Computed values

Crystal, Symmetry, System, Theory, Remark, Result, expt.
TaSi7C8, R3m, -, GGA-PBE, -, lattice constant a 3.127 angstrom; lattice constant c 62.28 angstrom; theoretical density 4.475 g/cc; average nearest-neighbor distance 1.913 angstrom; shortest C nearest-neighbour distance 1.892 angstrom; longest C bond length in the first coordination shell 2.043 angstrom, -
thallium gallium sulfide, -, "two-dimensional structure, strained +1% along both in-plane axes", HSE06@PBE, doubtful, conduction band minimum below the vacuum level 5.15 eV, -
CTi2O6, C2, -, GGA-PBEsol, -, "theoretical density 2.800 g/cc; average nearest-neighbor distance 1.564 angstrom; lattice constant a 8.257 angstrom; unit-cell parameter b 5.403 angstrom; lattice constant c 5.426 angstrom; ∠(a, c) of the conventional cell 93.47 deg", -
STO, P4mm, -, AM05, without LO-TO splitting, ω_max(Γ) 544 cm⁻¹, "SrTiO3 (cubic perovskite, Pm-3m): highest zone-centre phonon 546.1 cm⁻¹ (single crystal, 300 K, FTIR reflectivity)"
alpha-Si3N4, P31c, +1.5% biaxial strain in the (0001) plane, GFN1-xTB (tight binding), -, conduction-band effective mass 0.84 m₀, "Si3N4 (amorphous): electron mass 0.5 m_e (film, approximate value)"
GaCaGeH, P3m1, under biaxial strain of -1% in the (0001) plane, revPBE, -, directional harmonic mean hole mass ⟨1/m_h*⟩⁻¹ 0.112 m₀, -
LaNaI4, Pmc21, -, vdW-DF-cx, -, theoretical E_g^dir 2.247 eV, -
zinc-blende aluminum antimonide, -, constrained to the GaSb lattice, r2SCAN+D3(BJ), -, Poisson's ratio ν_H in the Hill approximation 0.281; longitudinal wave velocity of the polycrystalline aggregate 4.986 km/s; transverse elastic wave velocity in the polycrystal 2.749 km/s; Debye temperature from elastic constants 298.9 K, "unstrained AlSb (F-43m): longitudinal speed of sound 4.91 km/s, transverse speed of sound 2.84 km/s; unstrained AlSb (zincblende, F-43m): Poisson's ratio 0.33, Debye temperature 292 K (300 K)"
Na2ClF, P4/mmm, -, r²SCAN, -, formation energy from the elements -2.38 eV per atom, -
NiCoO4, -, "two-dimensional structure, uniaxially strained by +1% along a shortest lattice vector", WC, -, net magnetic moment μ 0.16 μ_B/atom, -
Te3O5Se4, Amm2, -, GGA-PBEsol, -, theoretical band gap E_g 0.00 eV, -
Na3B2Ta2NbO12, Amm2, -, r²SCAN, -, formation energy from the elements -2.77 eV per atom, -
SbB3N4, Pmm2, -, rev-vdW-DF2, -, theoretical density 3.273 g/cc; average nearest-neighbor distance 1.485 angstrom; lattice constant a 2.640 angstrom; unit-cell parameter b 6.535 angstrom; lattice constant c 6.181 angstrom; avg. NN distance at the Sb site (3 neighbors) 2.250 angstrom, -
AsAlN2, P3m1, -, GGA-PBE, -, average volume per atom 14.6 Å³/atom, -
ZnAgZrC2, I-4m2, -, r²SCAN, -, formation energy from the elements 0.43 eV per atom, -
NbP, I41md, -0.8% uniaxial strain along [110], GGA-PBEsol, -, average volume per atom 15.5 Å³/atom, -